Crystal, Symmetry, expt., Functional, Remark, Result
monolayer ZrSeS stacked on monolayer Mo0.5W0.5Se2, -, -, r²SCAN+rVV10, -, interfacial binding energy (Eb) 15.6 meV Å⁻²; interlayer separation 3.40 Å; interface dipole 0.0921 eV
HfRuRh2In2, P4/nmm, -, r2SCAN meta-GGA, -, magnetic moment per atom 0.00 μ_B/atom
"Pd (110) deposited on CaS (100), lattice match 2", -, -, r²SCAN+rVV10, this method failed a lab check: work of separation, work of separation (WoS) 1.95 J/m^2
"film of K2Se (110) on KAgO (101), lattice match 2", -, -, r²SCAN+rVV10 with HSE06 band edges, -, valence band offset Ev(K2Se) − Ev(KAgO) 0.226 eV; conduction band offset Ec(K2Se) − Ec(KAgO) 0.227 eV
film of cubic ZnS (100) on BiGaO3 (001), -, -, r²SCAN+rVV10 with HSE06 band edges, -, valence band offset Ev(ZnS) − Ev(BiGaO3) 0.295 eV; conduction band offset Ec(ZnS) − Ec(BiGaO3) 0.758 eV
"LaH2 (110) deposited on SrF2 (110), lattice match 3", -, -, r²SCAN+rVV10, this method failed a lab check: work of separation, work of separation (WoS) 1.50 J/m^2
Ti (0001) on CdZnTe2 (100) [zincblende (110)], -, -, r²SCAN+rVV10 with HSE06 band edges, this method failed a lab check: a barrier's change between two metals on one substrate, n-SBH 0.834 eV; p-SBH 0.695 eV
"Fm-3m KBr(100) on P-421m AgYTe2(001), fit 2", -, -, r²SCAN+rVV10 with HSE06 band edges, -, valence band offset Ev(KBr) − Ev(AgYTe2) -2.76 eV; conduction band offset Ec(KBr) − Ec(AgYTe2) 1.32 eV
YRu4Si2, "P42/mnm, no. 136", -, r2SCAN meta-GGA, -, magnetic moment per atom 0.00 μ_B/atom
I4/mmm Sr2ZnN2(001) on Ibam Na3AgO2(001), -, -, r²SCAN+rVV10 with HSE06 band edges, -, valence band offset Ev(Sr2ZnN2) − Ev(Na3AgO2) 1.98 eV; conduction band offset Ec(Sr2ZnN2) − Ec(Na3AgO2) 1.30 eV
"Fm-3m KCl(110) on Pnma BaCeO3(001), fit 2", -, -, r²SCAN+rVV10, -, work of separation (WoS) 0.732 J/m^2; minimum interfacial distance 2.79 Å; interface dipole -0.476 eV
Na2O (110) deposited on Cs2O (10-14), -, -, r²SCAN+rVV10, -, work of separation (WoS) 0.523 J/m^2; minimum interfacial distance 2.27 Å; interface dipole 1.61 eV
Ca2SiO4 (010) deposited on RbLuSe2 (10-14), -, -, r²SCAN+rVV10, -, work of separation (WoS) 0.929 J/m^2; minimum interfacial distance 2.09 Å; interface dipole -0.754 eV
Fm-3m Pt(110) on P63/mmc AgAlO2(10-10), -, -, r²SCAN+rVV10, -, minimum interfacial distance 2.11 Å; interface dipole 0.575 eV
bilayer CaCl2O4, -, -, r²SCAN+rVV10, this method failed a lab check: normal stiffness, interlayer normal stiffness 67.7 GPa/nm
B2 HfCo, Pm-3m, "formation enthalpy = -85.6 kJ/mol (298 K, direct synthesis calorimetry)", r2SCAN meta-GGA, -, formation enthalpy -0.41 eV/atom
cubic CdS (110) deposited on BeTe (110), -, -, r²SCAN+rVV10, -, work of separation (WoS) 1.35 J/m^2; minimum interfacial distance 2.07 Å; interface dipole -0.130 eV
NaCl (110) deposited on trigonal Si3N4 (10-10), -, -, r²SCAN+rVV10, -, work of separation (WoS) 1.31 J/m^2; minimum interfacial distance 2.09 Å; interface dipole -0.532 eV
TaSi2 in contact with BeTe (110), -, -, r²SCAN with HSE06 band edges, this method failed a lab check: a barrier's change between two contacts on one III–V crystal; this method failed a lab check: a barrier's change between two nitrides or other such compounds on Si or Ge, n-SBH 1.59 eV; p-SBH 0.823 eV
4H SiC(11-20) on F-43m BN(100), -, -, r²SCAN+rVV10, -, work of separation (WoS) 4.06 J/m^2; minimum interfacial distance 1.48 Å; interface dipole 0.397 eV
Ba3Be on an a-HfSiO4 substrate, -, -, r²SCAN with HSE06 band edges, a learned potential made the glass; doubtful, p-SBH 5.19 eV
Hf in contact with BAs (001), -, -, r²SCAN with HSE06 band edges, this method failed a lab check: a barrier's change between two contacts on one III–V crystal; this method failed a lab check: a barrier's change between two nitrides or other such compounds on Si or Ge, n-SBH 1.28 eV; p-SBH 0.481 eV
Pnnm CaCl2(010) on P63/mmc AgAlO2(10-10), -, -, r²SCAN+rVV10 with HSE06 band edges, -, valence band offset Ev(CaCl2) − Ev(AgAlO2) -0.824 eV; conduction band offset Ec(CaCl2) − Ec(AgAlO2) 3.34 eV
Sr2La10Ga10HfSiO36, P3, -, r2SCAN meta-GGA, -, mean atomic volume 11.8 A^3/atom